1. MgF₂ in P6̄2m: DFT-HSE06 calculated energy gap 8.82 eV [lab value: MgF2 (P42/mnm): band gap = 12.0 eV]
2. KBaAuTe in P4/nmm: DFT-HSE06 calculated energy gap 2.03 eV
3. La₆Gd₂O₁₁ in Pm: DFT-HSE06 calculated energy gap 1.49 eV
4. K₄AgCuSiF₁₂ in I4₁md: r2SCAN+U+rVV10 calculated energy gap 0.69 eV
5. ZnGaSe2 in I-42m: r2SCAN+rVV10 calculated energy gap 0.00 eV
6. LaBiFe₂O₆ in R3: DFT-HSE06 calculated energy gap 3.26 eV [lab value: LaBiFe2O6 (orthorhombic perovskite, Pnma): band gap = 2.17 eV (ceramic, UV-Vis-NIR diffuse reflectance)]
7. CoPdGe in Cmcm, no spin: DFT-r2SCAN calculated energy gap 0.00 eV
8. AgAuTe in I4₁22: DFT-HSE06 calculated energy gap 0.75 eV
9. mattagamite (CoTe₂): r2SCAN+rVV10 calculated energy gap 0.00 eV [lab value: band gap = 0 eV (a metal, no gap)]
10. Sc₂GeSe₄ in Fd3̄m: DFT-HSE06 calculated energy gap 1.25 eV
11. Mn3SiSe5 in P-1: r2SCAN+rVV10 calculated energy gap 1.10 eV
12. CuMn₂Cr₂VS₈ in Imm2: DFT-HSE06 calculated energy gap 0.00 eV